At the MACE-MPA-0 (machine-learned potential) level, Ni₂ReTi₃ in P4/mmm (uniaxial strain ∥ [100]: -1.5%) shows a mean atomic volume of 14 Å^3/atom.
At the r²SCAN level, GeHfNi in P6₃mc shows a mean atomic volume of 15 Å^3/atom.
According to HSE06, Ir₂Li₃Pd in Cmmm has a mean atomic volume of 12 Å^3/atom.
According to HSE06, Ca3AlN3 in P4/mmm (-1% uniaxial strain along [001]) has a mean atomic volume of 16 Å^3/atom.
According to r2SCAN+D3(BJ), Ge₂Lu₂O₇ in C2/m has a mean atomic volume of 13 Å^3/atom. In experiments on Ge2Lu2O7 (P41212), the volume is 12.57 Å³/atom (diffraction).
According to r²SCAN, HfSiTa in Fmmm has a mean atomic volume of 17 Å^3/atom.
According to r²SCAN, BrCdI₂K in P4/mmm has a mean atomic volume of 39 Å^3/atom.
According to PBEsol, AgAuBa₂Se₂Te₄Y₂ in Amm2 has a mean atomic volume of 29 Å^3/atom.